formula	space group	measured	theory	volume [Å³ per atom]
B11 TiAg	P4/nmm	TiAg (P4/mmm): volume = 17.17 Å³/atom (diffraction)	PBE+D3	16.6
scheelite-type KIO4	-	volume = 17.49 Å³/atom (diffraction)	r²SCANh	17.0
orthorhombic GeS	Pnma	volume = 20.54 Å³/atom (diffraction)	MACE-MPA-0 (a learned potential that was trained on PBE), at its own relaxed structure and not DFT's	22.0
hcp Zn	P63/mmc	volume = 15.21 Å³/atom (diffraction)	r²SCAN+rVV10	14.1
ZrAu2	I4/mmm	-	rev-vdW-DF2	18.7
Pb2NbO2(SeO3)2Cl	P2_1	volume = 16.40 Å³/atom (293 K, diffraction)	PBE0	17.2
CsCl-type CsI	Pm-3m	volume = 47.62 Å³/atom (diffraction)	DFT-PBEsol	45.8
AlB2-type NbB2	P6/mmm	-	r²SCAN+D4	9.2
Co3Al2Si3O12	Ia-3d	volume = 9.40 Å³/atom (diffraction)	PBE0	9.4
chalcopyrite CuAlTe2	-	-	optB86b-vdW	27.6
Fe2CoGa	F-43m	Fe2CoGa (Fm-3m): volume = 11.99 Å³/atom (diffraction)	B3LYP	12.7
LiSn2As2	R-3m	-	DFT-r2SCAN	23.8